{"compound": "RbYOTe", "space_group": "Pmm2", "method": "DFT-PBEsol", "average volume per atom [Å³ per atom]": 32.6}
{"compound": "CsVBr3", "space_group": "P63/mmc", "experiment": "volume 31.36 Å³/atom (diffraction)", "method": "SevenNet-l3i5 (machine-learned potential)", "remark": "not the ground state", "average volume per atom [Å³ per atom]": 34.3}
{"compound": "TlI", "system": "sheet", "method": "HSE06@PBE", "computed minimum direct band gap [eV]": 3.324}
{"compound": "LaBiAl2O6", "space_group": "P42/mcm", "system": "at 12 GPa", "method": "DFT-PBEsol", "hole effective mass (harmonic mean over directions) [m_e]": 0.755}
{"compound": "niobium carbide (NbC)", "space_group": "P-6m2", "method": "PW91", "DOS near EF (about ±0.2 eV) [states/eV per atom]": 0.796}
{"compound": "NbVN2", "space_group": "P-6", "system": "biaxial ε∥ = -3%, (0001) plane", "method": "DFT-PBEsol", "average volume per atom [Å³ per atom]": 9.1}
{"compound": "In2AlP3", "space_group": "P3m1", "system": "+1.6% uniaxial strain parallel to [0001]", "method": "DFT-PBE", "computed minimum direct band gap [eV]": 0.950}
{"compound": "Si3CO8", "space_group": "C2", "method": "DFT (r2SCAN)", "remark": "doubtful: it includes the strain energy of another functional's geometry", "enthalpy of formation [eV atom⁻¹]": -2.39}